compound & space group & theory & volume [Å³/atom] & measured \\
\hline
Be2Au & Fd-3m, #227 & r²SCAN & 10.9 & - \\
Tl3CsF4 & Pm, #6 & r²SCAN & 23.9 & - \\
KGeCl3 & P2_1/m, #11 & r²SCAN+rVV10 & 27.6 & - \\
Rh3Ru3SrAs4 & P-6m2, #187 & PBE & 16.0 & - \\
Sn2BF7 & C2/m, #12 & r²SCAN+rVV10 & 14.8 & Sn2BF7 (P21/c): volume = 16.80 Å³/atom (diffraction) \\
LiBr3 & C2/m, #12 & r²SCAN+rVV10 & 26.6 & - \\
Hg2AsCl2 & C2/m & r²SCAN+rVV10 & 25.4 & volume = 25.18 Å³/atom (diffraction) \\
Eu(PF6)Cl & P63/mmc & r²SCAN+rVV10 & 14.7 & - \\